First-principles data

* hexagonal SiGe [P6₃/mmc]: PBE bulk modulus 71 GPa
* cubic TaRu₂Ag [Fm3̄m]: PBE bulk modulus 232 GPa
* Nb3Mo3C2N4 [P-3m1]: PBEsol bulk modulus 337 GPa
* monoclinic Zr₃CN₂ [C2/m]: PET-OMAD-S (machine-learned potential) bulk modulus 232 GPa
* B1 indium mononitride, in the ZrN lattice: PBEsol bulk modulus 238 GPa [observed: InN (rock-salt, Fm-3m): bulk modulus 163 GPa (high-pressure phase, zero-pressure value, energy-dispersive XRD)]
* Ga3AsSb2 [Imm2]: PBEsol bulk modulus 56 GPa
* tetragonal ZrTi₃NbN₅ [I4mm]: MACE-MPA-0 (machine-learned potential) bulk modulus 258 GPa
* CsCl-type PdCu: PBEsol bulk modulus 185 GPa
* monoclinic MnVSi₂ [P2₁]: MACE-MPA-0 (machine-learned potential) bulk modulus 142 GPa
* hexagonal CdTe (cadmium(II) telluride) [P6₃/mmc]: PET-MAD-S 1.6 (machine-learned potential) bulk modulus 50 GPa [observed: CdTe (zincblende, F-43m): bulk modulus 42 GPa (powder, high-pressure XRD)]
* orthorhombic PbSi₅C₄Ge₂ [Pmm2]: PET-OMat-S (machine-learned potential) bulk modulus 123 GPa
* hexagonal GaP (gallium monophosphide) [P6̄m2]: LDA bulk modulus 84 GPa [observed: GaP (cubic, F-43m): bulk modulus 89 GPa]
* trigonal TaSiC₂ [P3m1]: PET-OMAD-S (machine-learned potential) bulk modulus 200 GPa
* TiCoCu2 [P4mm]: PBEsol bulk modulus 175 GPa
* trigonal Hg₈S₃Se₃Te₂ [P3m1]: Stillinger-Weber (force field) bulk modulus 53 GPa
* cubic Sr₂TiNbO₆ [Fm3̄m]: MACE-MPA-0 (machine-learned potential) bulk modulus 169 GPa